{"compound": "TiSn2PtS8", "space_group": "P2/m", "method": "r2SCAN+D3(BJ)", "mean density of states in a window of roughly ±0.4 eV centred on E_F [states/eV per atom]": 0.158}
{"compound": "In3Al2P3As2", "space_group": "Imm2", "system": "neutral In(As) (next to 4 In), 30-atom supercell, referenced to the pure elements", "method": "GGA-PBEsol", "formation energy E_f [eV]": 2.16}
{"compound": "WMo4Se10", "space_group": "Cm", "system": "sheet, 1 layer", "method": "r2SCAN+SOC", "electron affinity χ [eV]": 3.93}
{"compound": "Ca2CoC2N2", "space_group": "Ibam", "system": "Al(Co), 1 of 4 replaced", "method": "LDA", "substitutional energy [eV]": 2.02}
{"compound": "Sn2Ge2SeTe3", "space_group": "R3m", "method": "HSE", "theoretical largest energy gap near the Fermi level [eV]": 0.524, "theoretical HOMO-LUMO gap [eV]": 0.524}
{"compound": "FeCoNi4", "space_group": "Pmm2", "system": "(110)-oriented surface, 6.0-Å-thick slab", "method": "r2SCAN+rVV10", "magnetic moment [Bohr magnetons per atom]": 1.32}
{"compound": "Li2CrCl4", "space_group": "C2/c", "system": "neutral v(Li) (6-fold site), 28-atom simulation cell", "method": "r²SCAN", "remark": "not the ground state", "theoretical largest energy gap near the Fermi level [eV]": 0.556, "theoretical HOMO-LUMO gap [eV]": 0.201}
{"compound": "Hf3Sn2S7Se3", "space_group": "P3m1", "system": "As substituting for Se (site 3 of 3), 1 in 9", "method": "rVV10", "remark": "doubtful: the moment doesn't fit the electron count, so bands are partly filled on this k-mesh", "total magnetization of the cell [μ_B]": 0.750, "maximum local spin moment [μ_B]": 0.152}
{"compound": "Ba2InPbP", "system": "(010) thin film, about 10 Å thick, orientation given in the ordered crystal's axes, with aluminum in place of the outermost indium", "method": "GGA-PBEsol", "electron affinity χ [eV]": 2.93}
{"compound": "Sr3Zn8Ga3", "space_group": "P-1", "system": "neutral v(Zn) (6-fold site), 28-atom simulation cell", "method": "r2SCAN+D4", "mean density of states in a window of roughly ±0.4 eV centred on E_F [states/eV per atom]": 0.401}
{"compound": "Cu2Sb-type manganese aluminum germanide", "system": "Cu(Mn), 1 of 8 replaced", "method": "r²SCAN", "substitutional energy [eV]": 0.78}
{"compound": "Zr3NbCo8", "space_group": "Cm", "system": "neutral v(Zr) (next to 12 Co and 4 Zr), 36-atom supercell, referenced to the pure elements", "method": "PET-OMat-S (machine-learned potential)", "formation energy E_f [eV]": 1.38}
{"compound": "BaScAuTe3", "space_group": "P21/m", "method": "GGA-PBEsol", "formation energy [eV per atom]": -1.14}
{"compound": "Be8Se5O3", "space_group": "Cm", "method": "HSE", "median energy of optical excitations [eV]": 8.171}
{"compound": "MgZn3SSe3", "space_group": "Cm", "system": "(010) surface, 4.0 Å film", "method": "GGA-PBEsol", "ionization potential (IP) [eV]": 6.16}
{"compound": "hexagonal sodium phosphide", "space_group": "P63/mmc", "system": "(10-10)-oriented surface, 4.3-Å-thick slab", "method": "HSEsol", "ionization potential (IP) [eV]": 2.50}
{"compound": "IrCuAl2", "space_group": "Cmme", "system": "neutral Al vacancy (14-fold site), 32-atom cell", "method": "GGA-PBEsol", "mean density of states in a window of roughly ±0.4 eV centred on E_F [states/eV per atom]": 0.227}
{"compound": "Ag3Cu4", "space_group": "Cm", "method": "PET-OMAD-S (machine-learned potential)", "formation energy [eV per atom]": 0.08}
{"compound": "Ca2V2O7", "space_group": "C2/m", "system": "(110) surface, 11.2 Å film", "method": "GW (G₀W₀@PBE)", "theoretical lowest direct band-gap energy E_dir [eV]": 6.624, "observed": "bulk Ca2V2O7 (P-1): band gap = 2.67 eV (powder, UV-visible absorption edge)"}
{"compound": "potassium peroxide", "space_group": "Cmce", "method": "r²SCAN", "theoretical lowest direct band-gap energy E_dir [eV]": 3.021}
{"compound": "MgAuIn", "space_group": "P-62m", "system": "neutral Au(Mg), 27-atom supercell, referenced to the pure elements", "method": "GGA-PBEsol", "formation energy E_f [eV]": 0.79}
{"compound": "Cu2HgSnS4", "space_group": "I-42m", "system": "Cd substituting for Cu, 25% Cd", "method": "SCAN", "theoretical HOMO-LUMO gap [eV]": 0.000}
{"compound": "NaSr2Ta3O9", "space_group": "P-3m1", "system": "neutral Na(Sr), 30-atom simulation cell", "method": "GGA-PBEsol", "mean density of states in a window of roughly ±0.4 eV centred on E_F [states/eV per atom]": 0.171}
{"compound": "barium hexafluoronickelate(IV)", "space_group": "R-3m", "system": "(11-20)-oriented surface, 11.0-Å-thick slab", "method": "GGA-PBEsol", "E_surf [J/m2]": 0.22}